In the lab, SiC (P63mc) shows a band gap of 3.26 eV (4H polytype). HSE06 gives 4H-carborundum [P6₃mc] a theoretical bandgap of 3.19 eV.

Measurements on unstrained Al2SiO5 (Pnma) find a band gap of 9.1 eV (single crystal, XPS valence edge plus core-level electron energy loss onset). PBE gives Al₂SiO₅ [Pnma] (on the lattice of Ga2SiO5) a theoretical bandgap of 4.25 eV.